Calculated properties

LaYTi2O6 (No. 156), at the lattice parameters of LaYSc2O6; DFT (PBEsol); net spin moment: 0.20 μ_B/atom
Ga6SbPSe4 (No. 12); DFT (PBE); mass per unit volume: 5.829 g/cm3; average nearest-neighbor distance ⟨dNN⟩: 2.650 Å; unit cell dimension a: 13.10 Å; b: 3.855 Å; c lattice constant: 10.95 Å; conventional unit-cell parameter β: 114.0 degrees
MoSeS (No. 164), uniaxially strained by -1% along [11-20]; r2SCAN+D3(BJ); energy relative to the unstrained structure: 1.285 meV/atom; uniaxial tensile stress (negative in compression): -2.040 GPa
WPtSi (No. 62); DFT (LDA); density of states within about 0.4 eV of the Fermi energy: 0.579 states/eV per atom
Sr2ZrSnO6 (No. 123), under 6 GPa; DFT (PBE); volume per atom: 13.8 A^3/atom
SnGeSi14 (No. 111); DFT (PBE); lowest optical-branch frequency at the BZ center (negative for an imaginary mode): 84.37 cm-1
TaW4 (No. 12), (001) in-plane biaxial strain of +2.4%; DFT (PBEsol); volume per atom: 16.5 A^3/atom
TiGe (I-4m2); DFT (PBEsol); mass per unit volume: 6.045 g/cm3; average nearest-neighbor distance ⟨dNN⟩: 2.537 Å; unit cell dimension a: 4.881 Å; c lattice constant: 2.779 Å; average distance from the Ti site to its 6 nearest neighbors: 2.618 Å; vs experimental value: TiGe (orthorhombic, Pmm2): density = 5.86 g/cm³
CaBi2SnO6 (R-3), +0.75% biaxial strain in the (0001) plane; DFT (PBE); energy relative to the unstrained structure: 0.875 meV/atom; average in-plane stress (tensile positive): 1.355 GPa
Si2GeP4 (No. 11); DFT (PBEsol); volume per atom: 21.8 A^3/atom
Li3TiAl2O6 (No. 12); DFT (PBEsol); net spin moment: 0.08 μ_B/atom
Bi2Te3 (No. 166), (0001) in-plane biaxial strain of -2.25%; PET-OMAD-S+D3(BJ) (machine-learned potential); volume per atom: 30.9 A^3/atom; vs experimental value: unstrained Bi2Te3 (R-3m): volume = 33.95 Å³/atom (diffraction)
Nb7NiSi8 (No. 6); MACE-MPA-0 (machine-learned potential); VRH shear modulus G: 59.68 GPa; modulus of elasticity (Hill average): 160.8 GPa; Hill-averaged Poisson ratio: 0.347; longitudinal wave velocity of the polycrystalline aggregate: 6.278 km s⁻¹; polycrystalline transverse sound velocity: 3.036 km s⁻¹; Debye temperature from elastic wave velocities: 412.2 K
SbB3N4 (No. 44); r2SCAN+rVV10; density of states within about 0.2 eV of the Fermi energy: 0.193 states/eV per atom
Nb2Mo2Se5Te3 (Pm), +1.6% uniaxial strain along [001]; DFT (LDA); density of states within about 0.4 eV of the Fermi energy: 0.449 states/eV per atom
PtSi (No. 198); DFT (PBEsol); density of states within about 0.2 eV of the Fermi energy: 0.211 states/eV per atom
PdNiGeSi (No. 6); DFT (PBEsol) (remark: without LO-TO splitting); highest phonon wavenumber at q = 0 (without LO–TO splitting): 378 cm-1
ZrSe2 (No. 164), uniaxially strained by -2% along [1-100]; PBE+D3(BJ); unit cell dimension a: 3.681 Å; c lattice constant: 6.031 Å; mass per unit volume: 5.776 g/cm3; average nearest-neighbor distance ⟨dNN⟩: 2.668 Å; shortest Se–neighbor distance in the first coordination shell: 2.668 Å; longest Se bond length in the first coordination shell: 2.681 Å; vs experimental value: unstrained ZrSe2 (1T, P-3m1): a = 3.77, c = 6.16 Å; unstrained ZrSe2 (P-3m1): density = 5.47 g/cm³
Cs2RbVO3 (No. 14); PBE+U; E_form: -1.83 eV per atom
AsTe (Fm-3m), +1.6% uniaxial strain along [111]; DFT (PBE); lowest optical-branch frequency at the BZ center (negative for an imaginary mode): 133.3 cm-1
RuCoSi4 (No. 166); DFT (LDA); density of states within about 0.2 eV of the Fermi energy: 0.352 states/eV per atom
Hf2Zr3O10 (No. 166); DFT (PBEsol); directionally averaged hole effective mass (harmonic mean): 0.705 m_0
Fe5B2Ge (No. 140); PET-OMat-S (machine-learned potential); VRH shear modulus G: 94.39 GPa; modulus of elasticity (Hill average): 239.2 GPa; C11: 309.4 GPa; C12: 131.1 GPa; C13: 121.1 GPa; C33: 207.5 GPa
Ru2Pt2GeSi3 (Pm); rSCAN; calculated Eg: 0.00 eV